Formula	Symmetry	Case	experimental value	Functional	Remark	Result
Al1 Au1 Sc1	P-62c, #190	-0.8% biaxial strain in the (10-10) plane	-	AM05	-	density of states N(E) averaged over approximately EF ± 0.4 eV 0.444 states/eV per atom
S4 Se2 Sn2 Zr1	C2/m, #12	-	-	HSE06+D3(BJ)	doubtful	effective mass of electrons 0.87 m₀
AgMgInTe3	Cm	-	-	PBE0-1/3	-	calculated band gap 2.29 eV
Fe2 S6 Te1	P42/mnm, #136	at 10 GPa	-	r2SCAN meta-GGA	-	relative change in volume ΔV/V0 -14.10 %
MnPt5Sb	P4/mmm	on the lattice of MnCu5Sb	-	DFT-LDA	-	density of states N(E) averaged over approximately EF ± 0.2 eV 0.683 states/eV per atom; spin polarization ratio near the Fermi energy -9.53 %; highest spin moment of any atom 3.027 Bohr magnetons; M_orb for the most magnetic atomic species 0.081 Bohr magnetons
Cd1 Nb2 O6	C2/m, #12	-3.6% biaxial strain in the (001) plane	-	DSH	-	calculated direct band gap 6.011 eV; median photon energy hν for optical transitions 10.44 eV
monoclinic InNbO4	-	+2% biaxial strain in the (001) plane	-	MGGAC	-	calculated band gap 3.94 eV
Ag2 Hg1 Se4 Sn1	Pmn21, #31	-	volume = 27.13 Å³/atom (diffraction)	SevenNet-0 (machine-learned potential)	-	atomic volume 29.2 Å3/atom
F5 Lu1 Sr1	C2/c, #15	-	-	r2SCAN meta-GGA	doubtful	orientationally averaged effective hole mass (harmonic average) 5.587 m₀
Cd3 Pb4 S3 Se4	R3m, #160	on the lattice of Mg3Pb4S3Se4	-	HSE06 hybrid DFT	-	calculated band gap 0.86 eV
CaGeH6	R-3	-	-	HSE06 hybrid DFT	doubtful: it includes the strain energy of another functional's geometry	enthalpy of formation 0.05 eV atom⁻¹
Nb2 Rh1	Fmmm, #69	-	-	HSE06 hybrid DFT	-	enthalpy of formation -0.32 eV atom⁻¹
C18H12ClN3O3	P-1, #2	at 2 GPa	-	rVV10	-	minimum optical phonon frequency ω_min at the Γ point (imaginary modes negative) 24.35 1/cm
Pt1 Ru7	P4/mmm, #123	-	-	DFT (PBEsol)	doubtful	refractive index at 589 nm 3.547; k at 589 nm 6.061; k at 193 nm 2.317
Fe1 Hf2 Ir3	Cmmm, #65	+1.5% uniaxial strain along [001]	-	r2SCAN meta-GGA	-	density of states N(E) averaged over approximately EF ± 0.2 eV 0.542 states/eV per atom; spin polarization ratio near the Fermi energy -28.70 %; highest spin moment of any atom 2.620 Bohr magnetons
ordered Mg1.5Zn0.5Au	Cmmm, #65	-3% uniaxial strain along [010], other dimensions held	-	DFT (PBEsol)	doubtful: the k-mesh, or the interpolation on it, may be too coarse	density of states N(E) averaged over approximately EF ± 0.2 eV 0.257 states/eV per atom
Al5 Nb1 Ni1 Ru5	I-4m2, #119	-	-	r2SCAN meta-GGA	-	K0 219 GPa
Sc3HfCd4	P4/mmm	-	-	r2SCAN meta-GGA	-	crystallographic density Dx 7.354 g/cm3; mean distance to the closest neighbouring atom 3.033 Å; cell length a 3.484 Å; c 14.19 Å; average Cd-site bond length (8 nearest neighbors) 3.036 Å
Al1 Cd1 Cu1 S3	Cm, #8	-	-	HSE06 hybrid DFT	-	calculated band gap 1.96 eV
Mo1 N2 Ti1	P63/mmc, #194	-	-	LAK	-	calculated band gap 0.00 eV
Ba3ZnAs2O	P4/mmm	-	-	SevenNet-l3i5 (machine-learned potential)	-	enthalpy of formation -1.28 eV atom⁻¹
Ag1 Co3 Cu4	Cm, #8	+2.25% shear strain between [100] and [010]	-	PET-OMat-S (machine-learned potential)	-	strain energy 0.758 meV/atom; τ_shear 0.854 GPa
Ag1 Al3 Cu3	P1, #1	P1 order with 50% unlike pairs	-	r2SCAN meta-GGA	-	calculated band gap 0.00 eV
Rh3 Ti5	P4/mmm, #123	-	-	MACE-MPA-0 (machine-learned potential)	without LO-TO splitting	top zone-centre optical mode 325 1/cm
α-AgSbS2	C2/c, #15	-2.4% biaxial strain in the (100) plane	-	PET-OMat-S (machine-learned potential)	-	strain energy 2.829 meV/atom; average in-plane stress (σxx + σyy)/2 (tensile > 0) -0.780 GPa
Ta1 V2	Cmmm, #65	+1.6% uniaxial strain along [100], other dimensions held	-	DFT (PBEsol)	-	density of states N(E) averaged over approximately EF ± 0.2 eV 1.626 states/eV per atom; strain energy 3.053 meV/atom; σ (uniaxial, tension positive) 4.086 GPa
Mg2 S2 Se3 Zn3	Imm2, #44	-1% biaxial strain in the (010) plane	-	DFT (PBEsol)	-	effective mass of electrons 0.16 m₀
Ga4 Pt1 Sr2 Zn3	P-4m2, #115	-	-	HISS	-	density of states N(E) averaged over approximately EF ± 0.2 eV 0.344 states/eV per atom
Cr1 Mo1 O6 V2	R3, #146	-	-	MS0	doubtful	density of states N(E) averaged over approximately EF ± 0.2 eV 0.583 states/eV per atom; spin polarization ratio near the Fermi energy 0.24 %; highest spin moment of any atom 2.610 Bohr magnetons
F6 Ho1 K1 Na1 Rb1	P4/nmm, #129	-	-	SevenNet-l3i5 (machine-learned potential)	-	K0 31 GPa
NaLiAuF6	P-31c	-	-	OFR2	doubtful: the average over energy may be far from the value at the Fermi level itself, and can even change the other way	density of states N(E) averaged over approximately EF ± 0.4 eV 0.610 states/eV per atom
Cd1 Ge1 Rb2 Se4	I-4, #82	-	-	GW (G₀W₀@r2SCAN)	-	calculated band gap 3.01 eV